Simulation summary

We ran DFT (LDA) on α-molybdenum diboride (at 5 GPa) (remark: without LO-TO splitting) and found that its highest optical phonon frequency at Γ is 875 cm-1.
When D022 TaAl3 [I4/mmm] is calculated with DFT-PBEsol (remark: without LO-TO splitting), the highest optical phonon frequency at Γ is 361 cm-1.
We ran DFT-r2SCAN on zinc-blende beryllium selenide [F-43m] (remark: without LO-TO splitting) and found that its highest optical phonon frequency at Γ is 493 cm-1. As measured, BeSe (F-43m) has a highest zone-centre phonon of 501 cm⁻¹ (film, Raman scattering).
When chalcopyrite silver aluminum telluride is calculated with DFT-PBE (remark: without LO-TO splitting), the highest optical phonon frequency at Γ is 302 cm-1.
We ran DFT-PBEsol on Ag2CuAl intermetallic [P3m1] (remark: without LO-TO splitting) and found that its highest optical phonon frequency at Γ is 303 cm-1.
When W2CoNi intermetallic [Pmmm] is calculated with DFT-PBEsol (remark: without LO-TO splitting), the highest optical phonon frequency at Γ is 253 cm-1.
When the barium copper selenide BaCu2Se2 [I4/mmm] is calculated with DFT-PBEsol (remark: without LO-TO splitting), the highest optical phonon frequency at Γ is 184 cm-1.
When zinc-blende ZnS [F-43m] (-1.2% biaxial strain in the (001) plane) is calculated with DFT-PBE (remark: without LO-TO splitting), the highest optical phonon frequency at Γ is 271 cm-1. Measurements on unstrained ZnS (F-43m) find a highest zone-centre phonon of 277.5 cm⁻¹ (16 K, Raman scattering).
When GeHfN2 [R3m] is calculated with DFT-PBEsol (remark: without LO-TO splitting), the highest optical phonon frequency at Γ is 655 cm-1.
When aluminium chloride (AlCl3) [R-3c] is calculated with DFT-PBEsol (remark: without LO-TO splitting), the highest optical phonon frequency at Γ is 366 cm-1.
We ran PET-OMAD-S (machine-learned potential) on rock-salt lithium bromide [Fm-3m] (at 5 GPa) (remark: without LO-TO splitting) and found that its highest optical phonon frequency at Γ is 247 cm-1. In experiments on LiBr (Fm-3m), the highest zone-centre phonon is 170 cm⁻¹ (film, far-infrared transmission).
When hcp hafnium [P63/mmc] is calculated with rev-vdW-DF2 (remark: without LO-TO splitting), the highest optical phonon frequency at Γ is 79 cm-1.
When TiTaGe2 [R-3m] is calculated with DFT-r2SCAN (remark: without LO-TO splitting), the highest optical phonon frequency at Γ is 276 cm-1.
We ran PET-OMAD-S (machine-learned potential) on InGaN2 [P3m1] (on the lattice of InAlN2) (remark: without LO-TO splitting) and found that its highest optical phonon frequency at Γ is 676 cm-1.
When ordered Mg0.5Hg0.5S [P-4m2] is calculated with DFT-PBEsol (remark: without LO-TO splitting), the highest optical phonon frequency at Γ is 347 cm-1.
We ran DFT-r2SCAN on CMoNbSi [P-6m2] (remark: without LO-TO splitting) and found that its highest optical phonon frequency at Γ is 583 cm-1.